DFT results

We ran r²SCAN on 19H-SiC in P3m1 (+0.5% biaxial strain in the (10-10) plane) and found that its atomic volume is 10.4 Å^3/atom. When unstrained SiC (P3m1) is measured, the volume is 10.34 Å³/atom (diffraction). When TaVSe5 in #107 (at 3 GPa) is calculated with PET-OMAD-S (machine-learned potential), the atomic volume is 33.1 Å^3/atom. We ran PBE on face-centered cubic Pd and found that its atomic volume is 15.3 Å^3/atom. In experiments on Pd (Fm-3m), the volume is 14.71 Å³/atom (diffraction). We ran PBE on L12 Pd3Au in #221 (-2% biaxial strain in the (110) plane) and found that its atomic volume is 15.7 Å^3/atom. We ran Stillinger-Weber (force field) on Cd3Zn3S4Se2 in P3m1 and found that its atomic volume is 23.2 Å^3/atom. When In4O4SeS in #187 (+0.5% biaxial strain in the (0001) plane) is calculated with r²SCAN, the atomic volume is 15.4 Å^3/atom. We ran PBEsol on gamma′-TaCo3 and found that its atomic volume is 11.5 Å^3/atom. In the lab, it shows a volume of 12.36 Å³/atom (diffraction). We ran PBE+U on Li3Cr2O5 in #8 and found that its atomic volume is 8.8 Å^3/atom. When rock-salt KBr is calculated with WC, the atomic volume is 35.5 Å^3/atom. Measurements on it find a volume of 35.69 Å³/atom (diffraction). When AuCu2Sn in Amm2 is calculated with PBE, the atomic volume is 16.6 Å^3/atom. We ran PBEsol on ordered Sn0.25Si0.25Ge0.5 in #160 and found that its atomic volume is 24.8 Å^3/atom. When BaSrZrTiO6 in #25 is calculated with rigid-ion Morse (force field) (remark: doubtful), the atomic volume is 13.5 Å^3/atom.